First-principles data

crystal	space group	system	theory	remark	result	measured
monoclinic AlInNb2O8	Cm	-	HSE12s	-	computed E_gap 5.0 eV	-
tetragonal HgMgS4Zn2	P-4m2	-	PBEsol	-	elastic constant C13 58.88 GPa; elastic constant C33 88.81 GPa; elastic constant C44 32.88 GPa; νH 0.344; polycrystalline longitudinal sound velocity 4.612 km s⁻¹; polycrystalline transverse sound velocity 2.248 km s⁻¹	-
rhombohedral Hg3MgSeTe3	R3m	biaxially strained by +1.6% in the (0001) plane, cell otherwise fixed	PBEsol	without LO-TO splitting	highest optical phonon frequency at Γ 244 cm-1	-
trigonal Hf3S4Se2	P31m	-	rVV10	-	E_form -1.6 eV/atom	-
rhombohedral KLi2Sb	R-3m	-	HSE06	-	D_calc 2.604 g cm⁻³; avg. NN distance rNN 2.890 Å; a-axis length 4.738 Å; c-axis length 17.20 Å; mean bond length between the K site and its 2 nearest neighbours 3.267 Å	-
Sc2RuZn2	I4/mmm	-	TM	-	average volume per atom 17 Å^3/atom	-
tetragonal Al2Pt2TaV	P-4m2	-	SCAN	-	average volume per atom 17 Å^3/atom	-
tetragonal Hf3InZn2	P4/mmm	-	PBEsol	-	elastic constant C33 156.6 GPa; elastic constant C44 78.66 GPa; intraband plasma frequency ωp (isotropic average) 4.373 eV; ωp (basal plane) 4.813 eV; c-axis Drude plasma frequency 3.322 eV; ρ0λ averaged over transport directions 11.92 10⁻¹⁶ Ω m²	-
cubic CsLiO4Se	F-43m	-	r2SCAN	-	a-axis length 8.136 Å; D_calc 3.487 g cm⁻³; avg. NN distance rNN 1.924 Å	-
hexagonal niobium carbide	P-62m	-	HSE06	-	average volume per atom 12 Å^3/atom	NbC (Fm-3m): volume 11.16 Å³/atom (diffraction)
monoclinic selenium disulfide	C2	uniaxial [010] strain of +1.5%, laterally clamped	HSE06+D3(BJ)	-	computed E_gap 2.4 eV	-
rhombohedral Ga2SeTe	R3m	-	PBEsol+D3	-	K0 34 GPa	-